ordered Hg0.5Zn0.5Te (P-4m2, tetragonal), biaxially strained by +1.5% in the (110) plane
functional: GGA-PBE
volume per atom: 33 Å³ per atom

Pb2ZrTiO6 (Amm2), -0.75% biaxial strain in the (001) plane
functional: GGA-PBE
E_strain: 0.253 meV/atom
direction-averaged in-plane stress σ_ip (positive for tension): -0.438 GPa

ordered HgS0.75Se0.25 (C2/m, monoclinic)
functional: r²SCAN
volume per atom: 22 Å³ per atom

CoPt2NiSi4 (Pm, monoclinic), under uniaxial strain of -2% in the [001] direction
functional: MACE-MPA-0 (machine-learned potential)
volume per atom: 13 Å³ per atom

BaMg2Sb2 (P-3m1)
functional: GGA-PBE
volume per atom: 33 Å³ per atom
experimental value: volume 31.92 Å³/atom (diffraction)

Ba2SrHfTi2O9 (Cmmm, orthorhombic), biaxially strained by -1% in the (001) plane
functional: GGA-PBE
E_strain: 3.079 meV/atom
direction-averaged in-plane stress σ_ip (positive for tension): -3.513 GPa

BN (F-43m, cubic)
functional: MACE-MPA-0 (machine-learned potential)
modulus of rigidity (Hill average): 307.0 GPa
Young's modulus (Voigt–Reuss–Hill average): 713.0 GPa
elastic modulus C11: 682.0 GPa
elastic modulus C12: 184.8 GPa
elastic modulus C44: 353.6 GPa
isotropic Poisson ratio (VRH): 0.161
experimental value: shear modulus 405 GPa (cubic, polycrystal, 298 K, binderless sintered, grain size 2-12 um), Young's modulus 860 GPa (cubic), C11 820 GPa (cubic, 298 K), C12 190 GPa (cubic (c-BN)), C44 480 GPa (cubic), Poisson's ratio 0.15 (cubic)

Ruddlesden–Popper Sr4Ti3O10
functional: r²SCAN
formation energy from the elements: -3.4 eV atom⁻¹